Q: What does r2SCAN give for tetragonal Ru₃Ta₂La (P4/mmm)?
A: The volume is 17.9 Å³/atom.

Task: estimate the r2SCAN result for triclinic CmHP₄O₁₂ (P1̄).
Answer: volume 13.0 Å³/atom

Task: estimate the r2SCAN result for tetragonal Au₃SrGe (I4mm).
Answer: volume 22.3 Å³/atom
Experiment gives Au3SrGe (P4/nmm) a volume of 21.52 Å³/atom (110 K, diffraction).

Task: estimate the r2SCAN result for orthorhombic Ta₅Ge (Cmmm).
Answer: volume 17.5 Å³/atom

Task: estimate the r2SCAN+U result for YUSi2O8 (I-4m2).
Answer: volume 12.2 Å³/atom

Task: estimate the r2SCAN+rVV10 result for tetragonal NbCs₂SCl₅ (I4mm).
Answer: volume 29.7 Å³/atom

Task: estimate the r2SCAN+rVV10 result for Rb3K2CuAs2 (R-3m).
Answer: volume 31.8 Å³/atom

Q: What does r2SCAN give for SrCaLa2Co (P4/mmm)?
A: The volume is 35.6 Å³/atom.

Task: estimate the r2SCAN result for tetragonal Zn₃Au₁₃ (P4mm).
Answer: volume 16.9 Å³/atom

Q: What does r2SCAN give for CuGeO3 (P-1)?
A: The volume is 11.4 Å³/atom.
When CuGeO3 (Pmma) is measured, the volume is 11.98 Å³/atom (diffraction).

Task: estimate the r2SCAN result for CaLa3Sn2 (Ibam).
Answer: volume 34.0 Å³/atom

Q: What does r2SCAN give for monoclinic Ni₂BaGe₂ (C2/m)?
A: The volume is 20.5 Å³/atom.

Q: What does r2SCAN give for monoclinic Ni₇Sc₃P₄ (C2/m)?
A: The volume is 12.6 Å³/atom.

Task: estimate the r2SCAN result for monoclinic Ta₂O₉Te₂ (P2₁/c).
Answer: volume 14.9 Å³/atom
Experiment gives Ta2O9Te2 (P21/c) a volume of 14.55 Å³/atom (diffraction).

Task: estimate the r2SCAN result for monoclinic Ga₂CoZr₂ (C2/m).
Answer: volume 17.3 Å³/atom

Q: What does r2SCAN+rVV10 give for trigonal InHgSeI (P3m1)?
A: The volume is 32.6 Å³/atom.